Calculated properties

formula	symmetry	case	theory	result	measured
orthorhombic TiAgCuFr2S4	C222	-2% [010] uniaxial strain	HSE06	theoretical min. direct gap 3.176 eV	-
orthorhombic Al3NPAs	Imm2	P = 2.5 GPa	HSE06	theoretical min. direct gap 1.261 eV	-
wurtzite ZnTe	-	applied [0001]–[1-100] shear of +1.12%	DD-RSH-CAM	theoretical min. direct gap 2.475 eV	ZnTe (P63mc): band gap = 2.3 eV (nanostructure, micro-photoluminescence of single nanowires at room temperature)
tetragonal ZnBeS2	P-4m2	-1.5% [001] uniaxial strain	HSE06	theoretical min. direct gap 4.163 eV	-
orthorhombic InCuSTe	I2_12_12_1	-	LAK	theoretical min. direct gap 0.458 eV	-
rhombohedral AlInS3	R3m	(0001) biaxial strain, ε = +0.75%	HSE06+D3(BJ)	theoretical min. direct gap 2.804 eV	-
trigonal Al3AsSb2	P3m1	biaxially strained by -2.4% in the (0001) plane, cell otherwise fixed	GGA-PBEsol	theoretical min. direct gap 0.520 eV	-
monoclinic AgHTe	P2_1/m	lattice fixed to that of NaHTe	r2SCAN50+SOC	theoretical min. direct gap 3.755 eV	-
stannite CuZn2InS4	I-42m	+2.4% uniaxial strain along [110]	PBEsol+D3(BJ)	theoretical min. direct gap 1.034 eV	-
Zn3TeS2	I212121	+3% biaxial strain in the (001) plane, other dimensions held	HSE06	theoretical min. direct gap 1.743 eV	-
cubic AlLiCs2Cl6	Fm-3m	P = 1.5 GPa	GW (G0W0@HSE06)	theoretical min. direct gap 7.128 eV	-
trigonal Zr2HfS2Se4	P3m1	(0001) biaxial strain, ε = -1.5%	PBE0	theoretical min. direct gap 2.261 eV	-
triclinic ZnSbSe2S	P-1	-	HSE06+D3(BJ)	theoretical min. direct gap 1.339 eV; harmonic average of the effective mass of holes over crystal directions 0.738 m_e; G_H 18.91 GPa; Young's modulus (Voigt–Reuss–Hill average) 48.76 GPa; Poisson's ratio (Hill) 0.289	-
rhombohedral RbClF2	R-3m	-	DD-RSH-CAM	theoretical min. direct gap 9.572 eV	-
In5P4Sb	Cm	+3% uniaxial strain along [100]	r²SCAN	theoretical min. direct gap 0.239 eV	-
tetragonal CaCl2	-	-	r²SCAN	theoretical min. direct gap 5.946 eV	CaCl2 (Pnnm): band gap = 10.5 eV (single crystal, XPS and quantum yield)